Formula; Symmetry; System; Theory; Remark; Result; experimental value
cation-initiated InAs on GaInAs2 under +0.25% strain; -; -; GGA-PBEsol; -; magnitude of the barrier strain 3.27 %; -
cesium strontium bromide (CsSrBr3); Pnma; -; HSE; -; computed VBM–CBM gap 5.9 eV; -
Ta3BSb; Cmcm; spin-unpolarized; r²SCAN+rVV10; -; E_form -0.4 eV per atom; -
Zr3Tc2Ga3B; P6_3/mcm; -; r²SCAN; -; volume per atom 16 Å³/atom; -
CaMo2N3; R3m; -; r²SCAN+rVV10; -; magnetization M 0.0 μB per atom; -
ScPtZn; Pnma; (2 1 0)-oriented surface; RPBE; -; "dissociative adsorption barrier of gas-phase H2 (RPBE) 0.35 eV; RPBE transition-state energy for H2 dissociation 0.35 eV; RPBE dissociative adsorption energy of H2 (adjacent fragments) -0.19 eV"; -
RhBe; Pm-3m; (100) surface; r²SCAN; -; surface energy σ 2.4 J/m²; -
CaZnSi; P-6m2; -; r²SCAN; -; E_form -0.5 eV per atom; -
Y3ThP4; Pm-3m; (1 0 0)-oriented surface; PET-MAD (on structures that it relaxed, not DFT); -; H2 dissociation barrier starting from the gas-phase molecule, with energies and relaxed structures from a machine-learned interatomic potential 1.50 eV; -
CsCl-type TlBr; Pm-3m; (100) surface; r²SCAN+rVV10; may be polar; surface energy σ 1.0 J/m²; -
Li2PdO3; C2/m; (10-1) surface; r²SCAN+rVV10; -; "VBM depth below vacuum (semi-local functional) 5.89 eV; EA (semi-local DFT) 4.01 eV"; -
AgSnF7; P-1; -; rev-vdW-DF2; -; volume per atom 15 Å³/atom; -
tetragonal WSi2; I4/mmm; (110) surface; r²SCAN; -; surface energy σ 2.4 J/m²; -
beta-zirconium monosilicide; -; -; GGA-PBE; -; E_form -0.9 eV per atom; ZrSi (phase not stated): formation enthalpy -155 kJ/mol (298 K)
La2CuSi2; Cmcm; -; r²SCAN; -; "maximum local magnetic moment 0.11 μ_B; net magnetization 0.06 T; magnitude of the spin polarization at the Fermi level 5 %; energy change from FM to the most stable non-FM ordering 11.7 meV per magnetic atom"; -
CHA-SiO2 (2 CH2 bridges); -; -; our DFT code (PBE-D4); -; "bulk modulus K 40.6 GPa; static permittivity 2.95; H2O binding energy 36.0 kJ mol⁻¹"; -
Ag2Si2O5; Pc; start: r²SCAN; GW (G0W0@r²SCAN); -; computed VBM–CBM gap 3.6 eV; -
ZnTe with P impurities at 10^16.65 cm⁻³, grown at 800 °C under conditions corresponding to 0.2 on a scale from anion-poor (0) to anion-rich (1); -; -; our DFT code (r²SCAN); -; "log₁₀ of the free-hole density n_h in cm⁻³ 17.47; thermal ionisation energy of the acceptor 0.0447 eV; μ − μ_sat -1.35 eV"; -
GaSe, doped with 10^16.65 cm⁻³ Zn, grown at 600 °C with anion share 0.8; -; -; VASP (PBEsol with hybrid band edges); -; "log₁₀ of the free-hole density n_h in cm⁻³ 15.15; solid solubility as log10(atoms/cm³) 17.05; μ − μ_sat -0.134 eV"; -
ThNiAl; P-62m; -; r²SCAN; -; magnetization M 0.0 μB per atom; -
MgGa3; Pm-3m; -; r²SCAN; -; E_form 0.0 eV per atom; -
CaPb2TeO6; P2_1/c; -; r²SCAN; -; "theoretical density 7.74 g/cc; energy relative to competing phases 9 meV atom⁻¹; crystal binding energy relative to isolated atoms 4.43 eV per atom"; CaPb2TeO6 (monoclinic): density 7.888 g/cm³ (X-ray density)
Ca4Bi2Se; Cc; -; r²SCAN+rVV10; -; E_form -1.4 eV per atom; -
GaN: GaN with 1 C added and 2 N removed, in charge state −1, structure b8856f; -; -; r²SCAN; -; relative energy (starting structure = 0) 0.07 eV; -
Li2SnTeO6; C2; -; r²SCAN; -; computed minimum vertical gap between the valence and conduction bands 3.53 eV; Li2SnTeO6 (Pnn2): band gap 4.0 eV
ErZrOs2; P4/mmm; -; r²SCAN; 4f levels left out; computed VBM–CBM gap 0.0 eV; -
α-plumbous oxide; P4/nmm; -; HSE06+D3; -; "computed minimum vertical gap between the valence and conduction bands 3.31 eV; theoretical density 9.69 g/cc; energy relative to competing phases -173 meV atom⁻¹"; smallest direct gap 2.84 eV (300 K, optical absorption), density 9.35 g/cm³ (red, tetragonal (litharge), 303 K, X-ray)
SiH3AsH2 molecule on a single Si dimer of the silicon (100) surface strained by +2%; -; -; PySCF (PBE-D3); -; "binding energy for nondissociative adsorption 0.870 eV; hydrogen transfer barrier ΔE‡ 0.314 eV; adsorption energy E_ads of the dissociated molecule (positive if exothermic) 2.68 eV; dissociation exothermicity 1.81 eV"; -
Hf4CS; P-6m2; -; r²SCAN; -; volume per atom 18 Å³/atom; -
LaGeSbO6; P312; -; HSE; -; computed VBM–CBM gap 5.6 eV; -
Ca5Si2N6; C2/c; -; an estimate of Eu²⁺'s light (r²SCAN+U ΔSCF and a learned potential's force constants); -; "estimated Eu²⁺ Stokes shift 0.60 eV; estimated spectral width of the luminescence band of divalent europium at 300 K 327 meV"; -
NiRhSb2Te2; P2_1; (0 0 1)-oriented surface; RPBE; -; "RPBE adsorption energy of C 4.15 eV; ΔE_CH3* (RPBE) 0.81 eV; energy of adsorption of C minus that of CH3 using the Hammer–Hansen–Nørskov revised PBE (RPBE) functional 3.34 eV"; -